Simulation summary

According to DFT-PBEsol, alpha-PbO2-type MgH2 (+1.6% uniaxial strain parallel to [010]) has a hole effective mass (harmonic mean over directions) of 1.156 m_e, an E(ε) − E(0) of 0.488 meV atom⁻¹ and an applied uniaxial stress (σ > 0 for tension) of 1.102 GPa. According to DFT-PBEsol, rhombohedral Mg3CdWO6 in R3m has a V/N of 13 Å³ per atom. At the DFT-PBEsol level, Hf4Fe3Co in P4/mmm shows a polycrystalline shear wave velocity of 2.325 km/s and a Debye temperature from elastic wave velocities of 315.2 K. At the mBEEF level, YScAu2Si2 in P3m1 shows a V/N of 19 Å³ per atom. At the DFT-r2SCAN level, monoclinic Ba4Au2AsP in P2/m shows a calculated bandgap of 0.8 eV. According to DFT-r2SCAN, orthorhombic BiSbO4 in Cmmm (remark: doubtful: two programs disagree under PBEsol) has an absorption index k at 589 nm of 0.003, an optical constant n at 193 nm of 2.303 and an absorption index k at 193 nm of 1.030. At the DFT (LDA) level, RhTeCl in C2/m (+3.6% shear strain between [001] and [010]) (remark: doubtful: the k-points may have missed a band edge, or a crossing of bands) shows a calculated bandgap of 0.6 eV. In experiments on unstrained RhTeCl (C2/m), the band gap is 0.7 eV (295 K, transmission EELS excitation onset). According to DFT-r2SCAN, tetragonal HfPd6Sn in P4/mmm (constrained to the HfRh6Sn lattice) has a D(E) averaged from about 0.2 eV below to about 0.2 eV above E_F of 0.178 states/eV per atom. According to DFT-HSE06, CdSnO3 in R-3c (+1% biaxial strain in the (0001) plane) has a strong-absorption onset (α = 10 μm⁻¹) of 3.782 eV, a reflectance R at λ = 589 nm of 12.16 %, an optical constant n at 589 nm of 2.071, an absorption index k at 589 nm of 0.000, an optical constant n at 193 nm of 2.216 and an absorption index k at 193 nm of 0.464. At the PET-OMat-S (machine-learned potential) level, orthorhombic MnFe3PtNi in Pmm2 (pressurized to 2.5 GPa) shows a V/N of 11 Å³ per atom. At the DFT-r2SCAN level, orthorhombic SrPd5Ga2 in Immm (+2.4% (100) biaxial strain, out-of-plane dimension fixed) shows an average nearest-neighbor distance of 2.600 Å, a d_min(Sr–first shell) of 3.360 Å and a maximum distance from Sr to its first-shell neighbors of 3.987 Å. At the LDA+U level, triclinic C12H14MnN4O14 in P-1 (pressurized to 1 GPa) shows a maximum spin magnetic moment on a single atom of 3.910 μB.